Computed values

| Formula | Symmetry | System | measured | Theory | Remark | Cell volume per atom [Å3/atom] |
|---|---|---|---|---|---|---|
| FeNi2B | Pnma | +1.5% biaxial strain in the (001) plane | - | SevenNet-0 (machine-learned potential) | - | 9.8 |
| CuAl3As2Te2 | P-4m2 | - | - | PBEsol | - | 24.9 |
| La3Ru2Al3 | C2/m | - | - | r2SCAN | - | 23.9 |
| Au3InBi | P3m1 | (0001) biaxial strain, ε = +2% | - | PBEsol | - | 22.8 |
| filled skutterudite LaRu4Sb12 | - | uniaxial strain ∥ [001]: +0.75% | - | PBEsol | - | 23.5 |
| Cr2Ga | I4/mcm | - | - | MACE-MPA-0 (machine-learned potential) | - | 13.4 |
| BaLuP2O8 | P-3m1 | - | - | HSE12s+SOC | - | 15.7 |
| AlB5N6 | P3m1 | at 6 GPa | - | GFN1-xTB (tight binding) | - | 6.6 |
| K3MoTe4 | I-43m | - | - | MACE-MPA-0 (machine-learned potential) | - | 40.0 |
| hexagonal ZrO | P-62m | at 10 GPa | ZrO (Fm-3m) at ambient pressure: volume = 12.33 Å³/atom (diffraction) | PBEsol | - | 12.1 |
| VNi | Pm-3m | - | - | LDA | doubtful | 11.5 |
| ScAgZnAl | F-43m | - | - | PBEsol | - | 16.6 |
| Sb4Te3 | R-3m | (0001) biaxial strain, ε = -1.5% | unstrained Sb4Te3 (R-3m): volume = 31.50 Å³/atom (293 K, diffraction) | r²SCAN+D3(BJ) | - | 31.7 |
| CuNCO | Cm | - | - | r2SCAN | - | 13.3 |
| TiWAl10 | P312 | +1.5% biaxial strain in the (0001) plane | - | r2SCAN | doubtful | 15.9 |
| Nb10Mo | C2/m | - | - | HSEsol | - | 17.2 |
| Mg2Hg3ZnS6 | P3m1 | at 0.5 GPa | - | HSE06 | - | 23.7 |
| Sr2Au2CoO2Se2 | I4/mmm | - | - | SevenNet-l3i5 (machine-learned potential) | - | 18.1 |
| CaZnCdSeO6 | R3 | - | - | MACE-MPA-0 (machine-learned potential) | doubtful: the cells may differ in a second way, such as a distortion that only some of them made, so their differences needn't come from the stated change | 12.0 |
| B7N4P3 | I-4m2 | uniaxial strain ∥ [100]: +1% | - | GFN1-xTB (tight binding) | - | 8.3 |
| Mg5Ag3 | Cmmm | - | - | optPBE-vdW | - | 19.3 |
| Zr3PtPdNiGa3 | P-62m | - | - | r2SCAN | - | 16.9 |
| NiCuAl4 | P3m1 | (10-10) biaxial strain, ε = -1% | - | PET-OMat-S (machine-learned potential) | - | 14.0 |
| Cu2HgPbS3Se | P1 | P1 order with 50% unlike pairs | - | PBEsol | - | 22.4 |